Computed values

crystal; symmetry; system; theory; remark; result; expt.
In2ScLaO6; R-3, rhombohedral; -; DFT (PBEsol); -; calculated smallest direct gap 2.883 eV; -
ordered Ba1.5Sr0.5PbS4; C2, monoclinic; -; r2SCAN+SOC; -; volume 30.3 Å³ per atom; -
ordered Ga0.4Al0.6P0.2Sb0.8; R3m, rhombohedral; -; r2SCAN meta-GGA; -; "lattice constant a 4.257 Å; lattice constant c 52.18 Å; density 4.491 g/cm³; mean distance to the nearest neighbour 2.570 Å"; -
Sn5Se7; C2/m; -; SOGGA11; -; density of states within about 0.4 eV of the Fermi level 0.335 states/eV per atom; -
Ba3SiS4O; R3m; -; r2SCAN+D3(BJ)-ATM; -; volume 27.7 Å³ per atom; -
Mo2WTaP4; Fmm2, orthorhombic; -; r2SCAN meta-GGA; -; "lattice constant a 6.431 Å; lattice constant b 6.501 Å; lattice constant c 11.29 Å; density 9.574 g/cm³; mean distance to the nearest neighbour 2.464 Å"; -
La2O3; R-3; -; AM05; -; energy relative to the P-3m1 structure 98.81 meV/atom; -
HfZrSi2O8; I-4; -; r2SCAN meta-GGA; -; calculated band gap 4.83 eV; -
Al3BP2As2; Pmm2; -; r2SCANh; -; calculated smallest direct gap 1.496 eV; -
Mg2C; Fm-3m, cubic; biaxially strained by +1.5% in the (001) plane; r2SCAN meta-GGA; -; volume 13.7 Å³ per atom; -
ScNbSe4; C2/m; -; HSE06 hybrid DFT; -; calculated smallest direct gap 1.194 eV; -
BaZrS3; Cmmm; -; r2SCAN meta-GGA; -; "lattice constant a 6.938 Å; lattice constant b 14.74 Å; lattice constant c 5.000 Å; density 4.219 g/cm³; mean distance to the nearest neighbour 2.662 Å"; -
Au3Sn2Pb; R32; -; r2SCAN meta-GGA; -; volume 23.9 Å³ per atom; -
W2RuAg; Cmmm; -; r2SCAN meta-GGA; -; resistivity at 300 K 18.8 μΩ cm; -
ordered Lu2P0.5As0.5Bi; P2/m, monoclinic; -; PET-OMat-S (machine-learned potential); -; formation energy -1.08 eV per atom; -
VMoCr2N4; P3m1, trigonal; -; LAK; doubtful: it includes the strain energy of another functional's geometry; formation energy -0.49 eV per atom; -
Mg2SiO4; Fd-3m; -; SCAN; -; volume 9.3 Å³ per atom; volume = 9.36 Å³/atom (diffraction)
InZnTi4P2; P-6m2, hexagonal; -; DFT (PBEsol); without LO-TO splitting; highest zone-center phonon frequency 435 cm⁻¹; -
GdY5Ag4Al2; I4/mmm; -; DFT (PBEsol); -; "energy of mixing from Y3Ag2Al and Gd3Ag2Al in the P4/mmm structure 1.478 meV/atom; Poisson's ratio (Hill average) 0.305; longitudinal speed of sound in a polycrystal 4.182 km/s; transverse speed of sound in a polycrystal 2.215 km/s; elastic Debye temperature 259.1 K"; -
ordered Hf0.5Zr0.5Zn; Fm-3m, cubic; -; revTPSS; -; volume 17.3 Å³ per atom; -
Cu4ZnLa; F-43m, cubic; -; HSE06 hybrid DFT; -; calculated band gap 0.00 eV; -
PbMg2SiAs4; I-4, tetragonal; -; HSE06 hybrid DFT; -; formation energy -0.32 eV per atom; -
CoNiCu4; P4/mmm; -; r2SCAN meta-GGA; -; "density of states within about 0.4 eV of the Fermi level 0.683 states/eV per atom; spin polarisation near the Fermi level -21.33 %; highest zone-centre vibration of the computed cell 275.2 cm⁻¹; largest spin moment on one atom 1.929 μB"; -
CoLuC2; Amm2, orthorhombic; applied [001]–[010] shear of +2.25%; r2SCAN+SOC; doubtful; mean Fermi velocity 2.525 10⁵ m/s; -